Simulation summary

PET-OMat-S (machine-learned potential) run on IrPtGe2 [Pmn21, No. 31] finished: mean atomic volume = 16.4 Å³ per atom
rev-vdW-DF2 run on MoVP2F2 [P-6m2, No. 187] finished: mean atomic volume = 14.1 Å³ per atom
r²SCAN run on Zr3Si3P8 [P-6, No. 174], under 5 GPa pressure finished: density of states N(E) averaged over approximately EF ± 0.4 eV = 0.263 states/eV per atom
PBE run on HfMn2Ni20P6 [Fm-3m, No. 225] finished: maximum local spin moment = 4.000 μ_B
revTPSS run on B2 RuAl [Pm-3m, No. 221], (001) plane strained biaxially by -1.2% finished: mean atomic volume = 13.1 Å³ per atom [measured: unstrained RuAl (Pm-3m): volume 13.39 Å³/atom (diffraction)]
PBEsol run on Ag5Sb [R32, No. 155] finished: density of states N(E) averaged over approximately EF ± 0.2 eV = 0.304 states/eV per atom
PBEsol run on Hf5ZrN6 [P2/m, No. 10] finished: mean atomic volume = 11.4 Å³ per atom
PBE run on SnSi5C4Ge2 [P3m1, No. 156], (10-10) plane strained biaxially by +3%, remaining dimensions unchanged finished: average nearest-neighbor distance ⟨dNN⟩ = 2.023 angstrom, shortest Ge–neighbor distance in the first coordination shell = 2.309 angstrom, longest center-to-vertex distance in the Ge coordination polyhedron = 2.486 angstrom